* MgCd2SSe2 (P-3m1), same cell size and shape as MgPb2SSe2: PBE (remark: without LO-TO splitting) top optical phonon 217 cm⁻¹
* sulfur (P3_121): r²SCAN+D4 volume 25 Å³ per atom [measured: S (Fddd): volume = 25.52 Å³/atom (diffraction)]
* Ge4SSe7 (C2), +1.5% (010) biaxial strain: PBE (remark: doubtful) mean electron mass 0.35 electron masses
* BaSnGe3O9 (P-6c2), +3.6% (10-10) biaxial strain: HSE06@PBE calculated smallest direct gap 4.559 eV